Formula & Symmetry & System & expt. & Theory & Result \\
\hline
BiReO₅ & P2₁ & - & - & DFT-HSE06 & calculated band gap 3.9 eV \\
Hg₂Mo₂O₇ & P1̄ & - & - & r2SCANh & net spin moment 0.0 μB per atom \\
Cs₂MgSn & Cmcm & - & - & DFT-HSE06 & calculated band gap 0.1 eV \\
CoCuGa₃ & P4mm & - & - & DFT-r2SCAN & crystallographic density Dx 7.94 g/cc; cohesive energy of the solid 3.53 eV per atom; DOS at the Fermi level 0.30 per eV per atom \\
LaLuO3 & C2/m & - & LaLuO3 (perovskite, Pnma): optical gap = 5.6 eV & DFT-HSE06 & calculated smallest direct band-gap energy Eg,dir 5.47 eV; crystallographic density Dx 8.30 g/cc \\
Cs2ZnSn4 & C2 & - & - & DFT-PBE & mean atomic volume 48 A^3/atom \\
PtSb₂ & Pnnm & - & PtSb2 (Pa-3): formation enthalpy = -159.6 kJ/mol (powder, high-temperature direct synthesis calorimetry) & DFT-r2SCAN & formation enthalpy -0.5 eV per atom \\
LaNiAl2H & Cmcm & no spin & - & DFT-r2SCAN & formation enthalpy -0.6 eV per atom \\
Cu2Se & Cmcm & - & Cu2Se (P21/c): formation enthalpy = -59.31 kJ/mol (powder, 298.15 K, calorimetry) & DFT-r2SCAN & formation enthalpy -0.1 eV per atom \\
Ba₂FeO₄ & C2/m & - & - & DFT-r2SCAN & first-step weight loss due to O₂ release 2.0 % \\
Ni₂₁Be₂B₆ & Fm3̄m & - & - & DFT-r2SCAN & formation enthalpy -0.2 eV per atom \\
Na₂MnF₅ & P1̄ & - & - & r2SCAN+U+rVV10 & crystallographic density Dx 2.94 g/cc; E_hull (compound itself excluded from the hull) 56 meV per atom \\